rocksalt BrNa | r2SCAN meta-GGA | E$_{form}$ -1.82 eV atom⁻¹ [measured: formation enthalpy -361 kJ/mol (compiled standard enthalpy)]
S$_{3}$Ti (P2$_{1}$/m) | PBE0 | E$_{form}$ -1.10 eV atom⁻¹
B2 CuSc, on the r2SCAN structure | RPA | E$_{form}$ -0.27 eV atom⁻¹
TaPt3 (P21/m) | vdW-DF-cx | E$_{form}$ -0.74 eV atom⁻¹
CsCl-type GaRu | BEEF-vdW, with its ensemble's spread | E$_{form}$ -0.27 eV atom⁻¹ [measured: formation enthalpy -70.8 kJ/mol (give or take 0.024, by direct synthesis calorimetry)]
PbBrF (P4/nmm) | PBE+D3 | E$_{form}$ -1.69 eV atom⁻¹
OsGe2 (C2/m) | HSE06, corrected for spin-orbit coupling | E$_{form}$ -0.15 eV atom⁻¹
tetragonal zircon BiO$_{4}$V (I4$_{1}$/amd) | r2SCAN+rVV10 | E$_{form}$ -2.15 eV atom⁻¹
Cu3Au-type Pt$_{3}$Sc | r2SCAN meta-GGA | E$_{form}$ -1.12 eV atom⁻¹ [measured: formation enthalpy -380 kJ/mol, or -0.98 eV/atom]
CdCs$_{2}$Se$_{8}$Sn$_{3}$ (P2$_{1}$2$_{1}$2$_{1}$) | RPBE (remark: it relaxed far from the starting structure) | E$_{form}$ -0.67 eV atom⁻¹
scheelite-type CaMoO$_{4}$ (I4$_{1}$/a) | B3LYP | E$_{form}$ -2.76 eV atom⁻¹ [measured: formation enthalpy -369.5 kcal/mol (298 K)]
β-GaS (P63/mmc) | r2SCAN+rVV10 | E$_{form}$ -0.77 eV atom⁻¹ [measured: formation enthalpy -210 kJ/mol (298 K)]
B$_{2}$U (P6/mmm) | revPBE+D3 | E$_{form}$ -0.65 eV atom⁻¹ [measured: formation enthalpy -164 kJ/mol (hexagonal)]
ThS (Fm-3m) | PET-MAD (a learned potential that was trained on r2SCAN), at its own relaxed structure and not DFT's | E$_{form}$ -2.07 eV atom⁻¹ [measured: formation enthalpy -2.049 eV/atom (298.15 K)]
UO2 (Fm-3m) | rev-vdW-DF2 | E$_{form}$ -3.44 eV atom⁻¹ [measured: formation enthalpy -270 kcal/mol (298 K)]
rutile-type O$_{2}$Ru | DFT (PBE) | E$_{form}$ -1.02 eV atom⁻¹ [measured: formation enthalpy -72.8 kcal/mol (298 K)]
cotunnite-type PbBr2 (Pnma) | r2SCAN meta-GGA | E$_{form}$ -1.06 eV atom⁻¹ [measured: formation enthalpy -66.6 kcal/mol (298 K)]
CuGa$_{3}$K$_{2}$Se$_{6}$ (C2/c) | HSE06+D3 | E$_{form}$ -0.95 eV atom⁻¹
full-Heusler Co$_{2}$FeGe | r2SCAN+rVV10 | E$_{form}$ -0.22 eV atom⁻¹ [measured: formation enthalpy -46.39 kJ/mol (powder, 298 K, high-temperature direct synthesis calorimetry)]
chalcopyrite CuGaS$_{2}$ | DFT (PBEsol) | E$_{form}$ -0.61 eV atom⁻¹
rhombohedral IKO$_{3}$ (R3m) | RPBE (remark: it relaxed far from the starting structure) | E$_{form}$ -0.79 eV atom⁻¹ [measured: IKO3 (monoclinic): formation enthalpy -500 kJ/mol]
LuMnO3 (P63cm) | rVV10 | E$_{form}$ -2.84 eV atom⁻¹
chalcopyrite InLiTe$_{2}$ | HSE06 hybrid DFT | E$_{form}$ -0.77 eV atom⁻¹
B2 HfRu (Pm-3m) | r2SCAN, corrected for spin-orbit coupling | E$_{form}$ -0.87 eV atom⁻¹ [measured: formation enthalpy -183.6 kJ/mol (calorimetry)]
BaNd$_{2}$O$_{10}$Ti$_{3}$ (P2$_{1}$/m) | r2SCAN+rVV10 (remark: it relaxed far from the starting structure) | E$_{form}$ -3.60 eV atom⁻¹
Zn2PN3 (Cmc21) | DFT (PBEsol) | E$_{form}$ -0.50 eV atom⁻¹
cubic InP (F-43m) | r2SCAN meta-GGA | E$_{form}$ -0.38 eV atom⁻¹ [measured: formation enthalpy -88.7 kJ/mol (298 K)]
Br$_{9}$Rb$_{3}$Sb$_{2}$ (P-3m1) | DFT (PBEsol) | E$_{form}$ -1.13 eV atom⁻¹
B$_{6}$Sr (Pm-3m) | MS2 | E$_{form}$ -0.46 eV atom⁻¹ [measured: formation enthalpy -50.4 kcal/mol (298 K)]
thenardite (Na2SO4) (Fddd) | DFT (PBEsol) | E$_{form}$ -1.88 eV atom⁻¹ [measured: formation enthalpy -1387.1 kJ/mol (orthorhombic, 298 K)]
CaMg$_{2}$ (P6$_{3}$/mmc) | revTPSS | E$_{form}$ -0.12 eV atom⁻¹ [measured: formation enthalpy -39.3 kJ/mol]
cubic Laves phase GdRh$_{2}$, on the r2SCAN structure | RPA | E$_{form}$ -0.70 eV atom⁻¹ [measured: formation enthalpy -196 kJ/mol (give or take 0.017, by direct synthesis calorimetry)]